LaVO4 (P21/c) | LAK | cell length a 6.799 Å | lattice constant b 7.348 Å | cell length c 8.480 Å | ∠(a, c) 125.86 degrees; vs measured: b = 7.276, c = 6.717 Å (monoclinic monazite, 300 K, P21/n setting, powder XRD, on the paper's own axes)
monoclinic zirconium selenide ZrSe3 (No. 11) | OFR2 | ΔHf -1.17 eV atom⁻¹
NaTl-type AlLi | vdW-DF3-opt2 | ΔHf -0.20 eV atom⁻¹; vs measured: formation enthalpy -13 kcal/mol (298 K)
α-IrLi2O3 (No. 12) | r2SCANh (remark: without LO-TO splitting) | highest-frequency Γ mode without LO–TO splitting 707 cm⁻¹; vs measured: highest zone-centre phonon 640 cm⁻¹ (powder, micro-Raman)
rock salt NaI | rVV10 | zone-center TO phonon frequency 119 cm⁻¹; vs measured: zone-centre TO phonon 117 cm⁻¹ (infrared reflectivity oscillator fit)
ErPdBi (F-43m) | r2SCAN+rVV10 (remark: 4f levels left out) | theoretical bandgap energy 0.00 eV
InSb2Se4Br (C2/m) | DFT-LDA | ΔHf -0.41 eV atom⁻¹
CrLiGe2O6 pyroxene | r2SCAN+D4 | ΔHf -2.10 eV atom⁻¹
orthorhombic W3Al2O12 | r2SCAN0 | cell length a 12.557 Å | lattice constant b 9.026 Å | cell length c 9.111 Å
α-Bi2Mg3 | DFT-LDA | shear modulus (isotropic average) 17.6 GPa | E_iso 46.3 GPa | isotropic Poisson's ratio 0.319 | C11 68.8 GPa | C12 36.8 GPa | C13 23.8 GPa; vs measured: shear modulus 13.4 GPa (resonant ultrasound spectroscopy), Young's modulus 36 GPa (by resonant ultrasound spectroscopy)
layered CoLiO2 (No. 166), on the r2SCAN+U structure | G₀W₀@PBE | theoretical direct band gap 2.13 eV
hexagonal BiTeCl (No. 186) | vdW-DF3-opt2 | average volume per atom 32.7 Å^3/atom
EuPd2Si2 (I4/mmm) | vdW-DF2 | average volume per atom 19.7 Å^3/atom
alpha-Zr (P63/mmc) | revPBE | average volume per atom 23.8 Å^3/atom; vs measured: volume 23.28 Å³/atom (diffraction)
monoclinic KClO3 (P21/m) | HSE06+D3 | average volume per atom 16.8 Å^3/atom; vs measured: volume 17.05 Å³/atom (diffraction)
Na3AlF6 (P21/c) | DFT-LDA | ΔHf -3.35 eV atom⁻¹; vs measured: formation enthalpy -3307.6 kJ/mol (cryolite, 298 K)